Simulation summary

crystal; space group; system; measured; functional; remark; result
vesignieite BaH₂Cu₃V₂O₁₀; C2/m, #12; under biaxial strain of +1% in the (010) plane; unstrained BaH2Cu3V2O10 (C2/m): volume 11.64 Å³/atom (diffraction); DFT-PBEsol; -; volume 11.6 Å³ per atom
Nb₄TiZrN₆; C2, #5; pressure: 9 GPa; -; DFT (r2SCAN); -; "first-shell Ti bond distance (max.) 2.138 Å; ΔV/V -2.825 %"
SnTiS₄; -; 2D sheet, in the ZrSnS₄ lattice; -; DFT-PBEsol; -; electron affinity 6.36 eV
PtMnSb; P4/nmm, #129; -; PtMnSb (F-43m): saturation moment per atom 1.38 μB; SCAN; -; net magnetic moment μ 1.36 Bohr magnetons per atom
Al₂Ti; Cmmm, #65; -2% strain applied along the [010] axis; -; DFT-PBE; -; "first-shell Al bond distance (max.) 2.878 Å; average Poisson strain 0.493 %"
RuNbSr₂O₆; I4/m, #87; -; -; HSEsol; -; maximum spin magnetic moment on a single atom 0.823 μ_B
AlGa₃Sb₄; P3m1, #156; -; -; DFT (r2SCAN); -; "D_calc 5.167 g/cm3; mean distance to the closest neighbouring atom 2.659 Å; lattice parameter along the a axis 4.334 Å; cell length c 14.29 Å; average distance from the Sb site to its 4 nearest neighbors 2.662 Å"
CsCl-type HgLa; -; -; volume 28.25 Å³/atom (diffraction); DFT-PBEsol; -; volume 28.3 Å³ per atom
MgGeN₂; R3m, #160; -; -; DFT-PBEsol; -; "shear modulus (VRH average) 70.09 GPa; E_Hill 180.1 GPa; elastic modulus C11 261.1 GPa; elastic modulus C12 94.04 GPa; elastic modulus C13 59.98 GPa"
NiC₃N₄; I4̄2m, #121; pressure: 4 GPa; -; rev-vdW-DF2; -; volume 6.4 Å³ per atom
Si₃Ge₅; Pmm2, #25; under biaxial strain of -0.75% in the (100) plane; -; Tersoff (force field); -; volume 21.4 Å³ per atom
GeSiO₄; Cmmm, #65; -; -; GLLB-SC; -; theoretical VBM–CBM gap 4.92 eV
Fe3CoPdNi7; Pmm2; -0.75% biaxial strain in the (001) plane; -; DFT-PBEsol; -; volume 10.9 Å³ per atom
pyrite-type RuS2; Pa-3; -; -; PET-OMAD-S+D3(BJ) (machine-learned potential); without LO-TO splitting; highest optical phonon frequency at Γ 437 1/cm
TiZrSe4; -; sheet, on the lattice of HfZrSe4; -; DFT-PBEsol; doubtful: the gap is so narrow that the bands may be crossed or inverted; theoretical VBM–CBM gap 0.05 eV
ZnGeBr₆; -; 2D sheet; -; HSE06@PBE; -; theoretical direct gap E_g,dir 2.630 eV
SnMoS4; P-6m2; -; -; DFT (LDA); -; volume 18.8 Å³ per atom
GeSiCSn; Pmn2₁, #31; -1.5% strain applied along the [100] axis; -; SevenNet-l3i5 (machine-learned potential); -; "E_strain 1.802 meV per atom; uniaxial stress (+ tensile, − compressive) -2.237 GPa"
ZrAl₂PbO₆; Imm2, #44; under biaxial strain of -4.5% in the (010) plane; -; DFT-PBEsol; -; theoretical VBM–CBM gap 2.31 eV
BaCaSn2O6; P4mm; -; -; vdW-DF-cx; doubtful; hole effective mass m_h* harmonically averaged over directions 1.596 m_e
W4SSe7; Pm; -; -; HSE06@PBE; -; theoretical direct gap E_g,dir 1.521 eV
Sb; P63/mmc; -; Sb (R-3m): bulk modulus 39.7 GPa; DFT-PBE; -; incompressibility 51 GPa
CaSi; F4̄3m, #216; -; CaSi (Cmcm): formation enthalpy -99.21 kJ/mol (powder, 298 K, Knudsen effusion mass spectrometry and microbalance); PBE+D3(BJ); -; formation energy from the elements 0.88 eV atom⁻¹
NiB; P6₃/mmc, #194; under biaxial strain of +1% in the (0001) plane; unstrained NiB (CrB type, Cmcm): density 7.13 g/cm³; DFT-PBEsol; -; "lattice parameter along the a axis 3.376 Å; cell length c 3.405 Å; D_calc 6.866 g/cm3; mean distance to the closest neighbouring atom 1.915 Å; distance from nickel to the closest atom in its first coordination shell 2.127 Å; first-shell Ni bond distance (max.) 2.127 Å"